formula & space group & system & method & remark & result & observed \\
\hline
zinc-blende boron phosphide & - & -0.75% uniaxial strain along [111] & PBEsol on HSE06 bands + spin-orbit coupling & - & electron mobility at 300 K (mean over directions) 1295 cm²/(V s); electron mobility at 300 K (along the stress) 1198 cm²/(V s); electron mobility at 300 K (across the stress, on average) 1343 cm²/(V s); hole mobility at 300 K (mean over directions) 1883 cm²/(V s); hole mobility at 300 K (along the stress) 4011 cm²/(V s); hole mobility at 300 K (across the stress, on average) 819.3 cm²/(V s) & unstrained BP (F-43m): hole mobility = 70 cm²/(V s) (300 K); unstrained BP (zincblende, F-43m): electron mobility = 40 cm²/(V s) (300 K, approximate) \\
titanium monoselenide & P-6m2, hexagonal & - & GFN1-xTB (tight binding) & - & computed band gap 0.00 eV & - \\
zinc-blende GaSb & F-43m & at 6 GPa & PET-MAD-S 1.6 (machine-learned potential) & - & volume 26.3 Å³ per atom & - \\
ordered Ga0.5Al0.5Sb & P-4m2, tetragonal & at 4 GPa & PBEsol & without LO-TO splitting & top optical phonon 349 cm⁻¹ & - \\
AgI & F-43m & - & PBE & - & volume 36.6 Å³ per atom & volume = 34.31 Å³/atom (diffraction) \\
ordered Ga0.5Al0.5P & P3m1, trigonal & -1% uniaxial strain along [0001] & GFN1-xTB (tight binding) & - & energy relative to the unstrained cell 0.925 meV/atom; uniaxial stress, positive in tension -1.345 GPa & - \\
B1 lithium chloride & - & - & HSE06@PBE & - & computed band gap 7.76 eV & band gap = 9.4 eV \\
AlBAs2 & P-4m2, tetragonal & +2% biaxial strain in the (001) plane, other dimensions held & PBEsol & doubtful & mean electron mass 0.21 electron masses & - \\